Crystal, Space group, System, Theory, Remark, Result, experimental value
HfTi3Si8, Imm2, sheared by +1.5% between the [001] and [010] axes, MACE-MPA-0 (machine-learned potential), -, energy relative to the unstrained cell 1.068 meV/atom; shear stress 1.541 GPa, -
KLaRu2O6, Amm2, -, MACE-MPA-0 (machine-learned potential), -, lowest optical phonon at the zone centre (negative if imaginary) 88.80 cm⁻¹, -
CuAl, P-6m2, -2.25% uniaxial strain along [0001], DFT (LDA), -, "density of states within about 0.2 eV of the Fermi level 0.232 states/eV per atom; mean Fermi velocity 8.481 10⁵ m/s; energy relative to the unstrained cell 5.106 meV/atom; uniaxial stress, positive in tension -5.667 GPa", -
CdZnTe2, R3m, +1% biaxial strain in the (0001) plane, DFT-PBE, -, "hole mass (harmonic mean over directions) 0.163 m_e; energy relative to the unstrained cell 1.377 meV/atom; mean in-plane stress, positive in tension 0.685 GPa", -
InGa2Sb3, Imm2, -, rev-vdW-DF2, -, formation energy -0.10 eV/atom, -
SiPb, P63/mmc, -, DFT-PBEsol, -, density of states within about 0.2 eV of the Fermi level 0.558 states/eV per atom; shear modulus (Hill average) 18.66 GPa; Young's modulus (Hill average) 50.48 GPa; elastic constant C11 67.19 GPa; elastic constant C12 45.98 GPa; elastic constant C13 50.86 GPa, -
PdPtGeSi, Pm, -, r2SCAN+rVV10+SOC, -, calculated band gap 0.00 eV, -
Li2MgPb, Fm-3m, on the lattice of Li2CdPb, DFT (LDA), -, density of states within about 0.2 eV of the Fermi level 0.224 states/eV per atom; mean Fermi velocity 8.882 10⁵ m/s; shear modulus (Hill average) 24.70 GPa; Young's modulus (Hill average) 61.50 GPa; elastic constant C11 51.84 GPa; elastic constant C12 34.42 GPa, -
NaLuS2, R-3m, sheared by +1.2% between the [1-100] and [11-20] axes, DFT-PBE, -, calculated band gap 2.29 eV, -
HfTa3O8, Cmmm, -, DFT-PBEsol, doubtful, density of states within about 0.4 eV of the Fermi level 0.799 states/eV per atom, -
InGa3Al2N6, P3m1, -, HSE06@PBE, -, calculated smallest direct gap 1.986 eV, -
PdNi2, P-3m1, -, DFT-PBE, -, formation energy 0.07 eV/atom, -
AuTe2I, Pmma, -, DFT-PBE, doubtful, density of states within about 0.2 eV of the Fermi level 0.150 states/eV per atom, -
TiNb3O8, Immm, -, DFT-r2SCAN, -, volume 11.5 Å³/atom, -
SnO2, P6222, -, HSE06@PBE, -, calculated band gap 3.67 eV, "SnO2 (P42/mnm): band gap = 3.6 eV (300 K, optical)"
Cs2Cd2Br3F3, R-3m, -, DFT-PBEsol, without LO-TO splitting, highest zone-center phonon 318 cm-1, -
WTa3N2, Imm2, -, PET-MAD-S 1.6 (machine-learned potential), -, volume 12.9 Å³/atom, -
MgZnSn2O6, R3, -, DFT-PBEsol, -, lattice constant a 5.290 Å; lattice constant c 14.09 Å; density 6.172 g/cm³; mean distance to the nearest neighbour 2.035 Å, -
Sr2HfPbO6, Fm-3m, -, r2SCAN+rVV10, -, formation energy -2.79 eV/atom, -
Cd3InAlO6, R3m, keeping the Zn3InAlO6 lattice, DFT-PBEsol, -, hole mass (harmonic mean over directions) 0.951 m_e, -
MnGa4, Im-3m, +3% uniaxial strain along [111], DFT-PBE, -, lattice constant a 5.649 Å; density 6.154 g/cm³; mean distance to the nearest neighbour 2.442 Å; shortest distance from Mn to its first shell of neighbours 2.426 Å; longest distance from Mn to its first shell of neighbours 2.505 Å; mean transverse strain -0.624 %, "unstrained MnGa4 (cubic PtHg4 type, Im-3m): a = 5.596 Å (300 K, powder X-ray diffraction)"
Pt4B3, C2/c, keeping the Ni4B3 lattice, DFT-PBE, -, density of states within about 0.4 eV of the Fermi level 0.213 states/eV per atom, -
MgMn4O8, R-3m, -, MS2, -, magnetic moment 0.77 μB/atom, -
WTiO4, Cmmm, under biaxial strain of +1% in the (010) plane, DFT-PBEsol, doubtful: it includes the strain energy of another functional's geometry, energy relative to the unstrained cell 10.81 meV/atom, -